First-principles data

DSH predicts that orthorhombic Al2O3 [Pnnm, orthorhombic] has a computed minimum vertical band gap of 7.711 eV. Experimentally, Al2O3 (α (corundum), R-3c) has a band gap of 9.0 eV (approximate value).

hybrid DFT (HSE06) predicts that Fr2CsK3Cl6 [C2/m] (on the lattice of Fr2CsK3Br6) has a computed minimum vertical band gap of 5.591 eV.

hybrid DFT (HSE06) predicts that orthorhombic Al2GaP3 [Cmc21, orthorhombic] has a computed minimum vertical band gap of 2.628 eV.

hybrid DFT (HSE06) predicts that Rb2CaCd2O4 [C2/m] has a computed minimum vertical band gap of 2.597 eV and a direction-averaged hole mass mh (harmonic mean) of 1.811 m_e.

hybrid DFT (HSE06) predicts that MgHgSi2Sb4 [I-4] has a computed minimum vertical band gap of 0.860 eV and a direction-averaged hole mass mh (harmonic mean) of 0.138 m_e.

HSEsol predicts that monoclinic SnBaS2 [Pm, monoclinic] has a computed minimum vertical band gap of 1.245 eV. Experiment gives SnBaS2 (monoclinic, P21/c) a band gap of 2.4 eV.

B3LYP gives In2AsPSe8 [P1] a computed minimum vertical band gap of 1.846 eV.

hybrid DFT (HSE06) gives KCaI2Br [P1] (+3% biaxial strain in the (001) plane) a computed minimum vertical band gap of 4.886 eV.

DFT (r2SCAN) gives weberite-type TaLa3O7 (uniaxial [010] strain of -3%, laterally clamped) a computed minimum vertical band gap of 3.966 eV. In experiments on unstrained TaLa3O7 (orthorhombic weberite, Cmcm), the band gap is 4.6 eV.

hybrid DFT (HSE06) predicts that Cu2CrS4 [P-42m] (+2% biaxial strain in the (001) plane, other dimensions held) has a computed minimum vertical band gap of 1.361 eV.

GW (G0W0 from r2SCAN) gives RbK2ReO4 [I-4] a computed minimum vertical band gap of 4.875 eV.

DFT (PBEsol) predicts that orthorhombic Al4Ga2P3As3 [Pmm2, orthorhombic] has a computed minimum vertical band gap of 1.259 eV.

WC predicts that cubic Ru2ZrSi [Fm-3m, cubic] (at the lattice parameters of TiRu2Si) has a computed minimum vertical band gap of 0.419 eV.

QSGW gives ilmenite-type SnZnO3 a computed minimum vertical band gap of 4.727 eV. In the lab, SnZnO3 (R-3) shows an optical gap of 3.7 eV (at an unstated temperature, by optical absorption).

DFT-LDA predicts that cubic AgNa3F3Br [Pm-3m, cubic] has a computed minimum vertical band gap of 2.676 eV.

rev-vdW-DF2 predicts that M'-type TaYO4 has a computed minimum vertical band gap of 4.532 eV. In the lab, TaYO4 (C2/c) shows a band gap of 5.0 eV (transmittance).

HSE12s predicts that Ca4SeTe3 [Cmmm] (+3% uniaxial strain along [010]) has a computed minimum vertical band gap of 2.409 eV.

rVV10 gives triclinic VNIBr3 [P-1, triclinic] (at the lattice parameters of VNICl3) a computed minimum vertical band gap of 0.856 eV.

hybrid DFT (HSE06) gives tetragonal ordered Cs0.5Rb1.5S [P-4m2, tetragonal] a computed minimum vertical band gap of 2.865 eV.

hybrid DFT (HSE06) predicts that rhombohedral LaAlO3 [R-3c] (+2.4% biaxial strain in the (10-10) plane) has a computed minimum vertical band gap of 5.101 eV. When unstrained LaAlO3 (R-3c) is measured, the band gap is 5.6 eV (single crystal, optical measurement).

r2SCAN+D3(BJ)-ATM+SOC gives orthorhombic ordered Ga0.2Al0.8P0.2As0.8 [Imm2, orthorhombic] (pressure: 6 GPa) a computed minimum vertical band gap of 1.743 eV.

rSCAN predicts that cubic SnO [P213, cubic] has a computed minimum vertical band gap of 2.458 eV. In experiments on SnO (P4/nmm), the smallest direct gap is 2.5 eV.

BEEF-vdW gives monoclinic PtTiSSe3 [Pm, monoclinic] (-0.75% biaxial strain parallel to (100)) a computed minimum vertical band gap of 0.516 eV.

hybrid DFT (HSE06) predicts that orthorhombic Sn2OFBr [Cmme, orthorhombic] (sheared by +1.8% between the [010] and [001] axes) has a computed minimum vertical band gap of 2.670 eV.

hybrid DFT (HSE06) predicts that monoclinic Y4N2S2Se [C2/m, monoclinic] has a computed minimum vertical band gap of 2.357 eV.

GW (G0W0 from HSE06) predicts that orthorhombic GaAl4P3Se3 [Pmm2, orthorhombic] has a computed minimum vertical band gap of 2.276 eV.

PBE0@PBE predicts that KLaSe2 [R-3m] has a computed minimum vertical band gap of 4.197 eV.

SG4 gives rhombohedral CdPb4STe4 [R-3m, rhombohedral] a computed minimum vertical band gap of 0.533 eV.

DD-r2SCANH predicts that cubic ordered Cd0.25Zn0.75Se [P-43m, cubic] (at the lattice parameters of MgZn3Se4) has a computed minimum vertical band gap of 2.425 eV. As measured, Cd0.25Zn0.75Se (alloy, F-43m) has a band gap of 2.46 eV (film, 15 K, photoluminescence).

GW (G0W0 from PBE) gives tetragonal SrLiNaSiO4 [I-4, tetragonal] a computed minimum vertical band gap of 7.448 eV.

MN15-L predicts that trigonal ordered Sc0.5In0.5N [P3m1, trigonal] (pressure: 8 GPa) has a computed minimum vertical band gap of 1.693 eV.

hybrid DFT (HSE06) gives rhombohedral ordered CdS0.75Se0.125Te0.125 [R3m, rhombohedral] (uniaxial strain ε = -2% along [0001]) a computed minimum vertical band gap of 0.646 eV, a strain energy Es of 2.297 meV per atom and a longitudinal stress in uniaxial tension (+) or compression (−) of -1.341 GPa.